Mg3ZnO4 (C2/m, No. 12), -2.4% biaxial strain in the (001) plane
functional: PET-OMAD-S+D3(BJ) (machine-learned potential)
volume: 9 Å³/atom

Pt2AgZn (Pmmm, No. 47), +2% biaxial strain in the (100) plane
functional: PBEsol
volume: 15 Å³/atom

Tl2AgAsI6 (Fm-3m, No. 225), at 2 GPa
functional: WC
volume: 35 Å³/atom

Ca3NbCAs2 (P-6m2, No. 187)
functional: MACE-MPA-0 (machine-learned potential)
energy of formation: -0.3 eV/atom

Ba3HfTi2O9 (Amm2, No. 38), +1.2% uniaxial strain along [001]
functional: PBEsol
energy relative to the unstrained cell: 1.017 meV/atom
uniaxial stress, positive in tension: 2.279 GPa

TiNbN2 (R-3m, No. 166)
functional: PBE
density of states within about 0.2 eV of the Fermi level: 0.436 states/eV per atom
mean Fermi velocity: 7.107 10⁵ m/s

hafnium ditelluride (HfTe2) (P-3m1, No. 164)
functional: PBE+D3(BJ)
lattice constant a: 3.882 Å
lattice constant c: 6.559 Å
density: 8.411 g/cm³
mean distance to the nearest neighbour: 2.870 Å
shortest distance from Hf to its first shell of neighbours: 2.870 Å
longest distance from Hf to its first shell of neighbours: 2.870 Å
experiment: a = 3.951, c = 6.658 Å

TiN (Fm-3m), on the lattice of ZrN
functional: PBEsol
elastic constant C44: 128.5 GPa
Poisson's ratio (Hill average): 0.129
longitudinal speed of sound in a polycrystal: 6.847 km/s
transverse speed of sound in a polycrystal: 4.467 km/s
elastic Debye temperature: 640.6 K
experiment: unstrained TiN (B1, Fm-3m): Debye temperature 636 K (calorimetric, computed per mole of metal atoms only, low-temperature specific heat); unstrained TiN (cubic, Fm-3m): Poisson's ratio 0.19

CdZn3 (Pmm2, No. 25), -0.8% uniaxial strain along [010]
functional: PBE
lattice constant a: 2.987 Å
lattice constant b: 4.307 Å
lattice constant c: 5.361 Å
density: 7.429 g/cm³
mean distance to the nearest neighbour: 2.743 Å
shortest distance from Zn to its first shell of neighbours: 2.703 Å

Hf4C3Si (P63/mmc, No. 194)
functional: r2SCAN
density: 11.53 g/cm³
mean distance to the nearest neighbour: 2.335 Å
lattice constant a: 3.297 Å
lattice constant c: 23.81 Å
mean distance from the Hf site to its first shell of neighbours: 2.307 Å

PbGe11 (P3m1, No. 156)
functional: RPBE
density of states within about 0.4 eV of the Fermi level: 0.115 states/eV per atom

Ga2AlN3 (I-4m2, No. 119)
functional: LDA
mean electron mass: 0.23 m_e